DFT results

| crystal | space group | functional | bulk modulus B_0 [GPa] | experiment |
|---|---|---|---|---|
| trigonal LiNbO3 | - | optB88-vdW | 115 | bulk modulus 112 GPa |
| paraelectric SbSI | - | MS2 | 14 | - |
| PrAlO3 | R-3c | PBE0 | 205 | - |
| FeOCl | Pmmn | LDA | 61 | bulk modulus 45 GPa (FeOCl type, 6 K, XRD equation of state) |
| TbB4 | P4/mbm | B3LYP | 180 | bulk modulus 176.1 GPa (powder, 295 K, diamond-cell XRD to 10 GPa) |
| AgAuTe4 | P2/c | HSEsol | 38 | bulk modulus 41.1 GPa (low-pressure monoclinic P2/c, single crystal, 300 K, high-pressure XRD) |
| rock-salt YSb | Fm-3m | revPBE+D3 | 66 | bulk modulus 58 GPa (synchrotron powder X-ray diffraction under pressure) |
| Nb | - | revPBE+D3 | 188 | bulk modulus 171 GPa (isothermal, diamond anvil cell XRD) |